A disordered solid solution of Ru0.75Ag0.25 (space group P63/mmc, hexagonal) was studied in r2SCAN, where its average volume per atom equals 14 Å^3/atom.
V6O11 (space group P-1) was studied in r2SCAN, where its average volume per atom equals 10 Å^3/atom. Measurements on V6O11 (P-1) find a volume of 10.00 Å³/atom (diffraction).
A disordered solid solution of Fe0.5Zr0.5Pt3 (space group Pm-3m, cubic) was studied in r2SCAN, where its average volume per atom equals 15 Å^3/atom.
A random alloy of FeCo0.733Si0.267 (space group Pm-3m) was studied in r2SCAN, where its average volume per atom equals 11 Å^3/atom.
Ga2La4O9 cuspidine was studied in r2SCAN, where its average volume per atom equals 16 Å^3/atom. Measurements on Ga2La4O9 (P21/c) find a volume of 16.34 Å³/atom (diffraction).
Within r2SCAN+rVV10, Ca2AtCl3 (space group C2/m) is found to have an average volume per atom of 32 Å^3/atom.
α'-strontium orthosilicate was studied in r2SCAN, where its average volume per atom equals 14 Å^3/atom.
Within r2SCAN, a disordered solid solution of Al0.75Y0.25B2 (space group P6/mmm, hexagonal) is found to have an average volume per atom of 10 Å^3/atom.
Within r2SCAN+rVV10, rhombohedral Ac2GeAt2 (space group R-3m, rhombohedral) is found to have an average volume per atom of 43 Å^3/atom.
A disordered solid solution of YNb0.25Ta0.75O4 (space group C2/c, monoclinic) was studied in r2SCAN, where its average volume per atom equals 12 Å^3/atom.
A random alloy of Mo0.85Pt0.15S2 (space group R3m) was studied in r2SCAN+rVV10, where its average volume per atom equals 19 Å^3/atom.
A disordered solid solution of Zr0.25Hf0.75O2 (space group P21/c, monoclinic) was studied in r2SCAN, where its average volume per atom equals 12 Å^3/atom.